DFT results

formula	symmetry	system	theory	V/N [Å3/atom]	expt.
W2Ta	Fmmm, no. 69	+2.4% biaxial strain in the (001) plane	EAM (force field)	16.9	-
LuTlPI	R3m	-3.6% biaxial strain in the (0001) plane	PBE+D3(BJ)	28.6	-
VMgAsO6	Cm, no. 8	-	PET-MAD-S 1.6 (machine-learned potential)	12.4	-
ilmenite-type manganese metastannate	-	-0.75% biaxial strain in the (0001) plane	PBE	12.3	unstrained MnSnO3 (R-3): volume 12.02 Å³/atom (diffraction)